Computed values

When Ga2Al4AsP5 (space group P3m1) is calculated with r2SCAN+D3(BJ), the calculated band gap is 1.74 eV.

We ran GGA-PBEsol on Fe<sub>11</sub>Si (space group Cmmm) (pressurized to 6 GPa) and found that its calculated band gap is 0.00 eV.

We ran GW (G₀W₀@HSE06) on LaSO (space group Cmce) and found that its calculated band gap is 3.33 eV. As measured, it has a band gap of 2.56 eV (powder, diffuse reflectance).

We ran HSE06+D3(BJ) on C4H6As10 (space group P21/c) and found that its calculated band gap is 0.70 eV.

We ran LAK on PbHg<sub>2</sub>MgTe<sub>4</sub> (space group R3m) and found that its calculated band gap is 0.44 eV.

When LiVRhTl (space group F-43m) is calculated with HSE, the calculated band gap is 0.94 eV.

When Fe<sub>3</sub>GaC<sub>2</sub> (space group P6<sub>3</sub>/mmc) is calculated with GAM, the calculated band gap is 0.00 eV.

When delafossite YCuO<sub>2</sub> (space group R-3m) is calculated with RS-DDH+SOC, the calculated band gap is 4.37 eV. When YCuO2 (phase not stated) is measured, the optical gap is 3.5 eV.